Calculated properties

Zr2GeSiAsTe (P4/nmm); DFT (r2SCAN); bulk modulus 101 GPa
Al2I8MgSb4 (P-3m1); r2SCAN+rVV10; bulk modulus 18 GPa
BaLaY4O8 (Pmn21); DFT-PBEsol; bulk modulus 128 GPa
NiTe3 (C2/m); r2SCAN+rVV10; bulk modulus 43 GPa
Sr4ON2 (P2/m); DFT (r2SCAN); bulk modulus 50 GPa
Ta2Ge2C (P63/mmc); DFT (r2SCAN); bulk modulus 170 GPa
NaLaNi4In4 (P2/m); DFT-PBEsol; bulk modulus 69 GPa
MgPd3S4 (I4/mmm); DFT (r2SCAN); bulk modulus 116 GPa
LuMo3 (P4/nmm); DFT (r2SCAN); bulk modulus 135 GPa
ordered Sr0.5Ca0.5ZrO3 (R-3); DFT (r2SCAN); bulk modulus 129 GPa
AlIrZr (Pnma); DFT (r2SCAN); bulk modulus 170 GPa
GeSe (P213); r2SCAN+rVV10; bulk modulus 18 GPa [experimental value: GeSe (Pnma): bulk modulus = 37.9 GPa]
LaTiGe3 (P63/mmc); DFT (r2SCAN); bulk modulus 97 GPa
AlOs3Sc2 (P6_3/mmc); DFT (r2SCAN); bulk modulus 204 GPa
SbSc2Te (P6_3/mmc); r2SCAN+rVV10; bulk modulus 72 GPa
Ge2Ni3 (P-6m2); DFT (r2SCAN); bulk modulus 175 GPa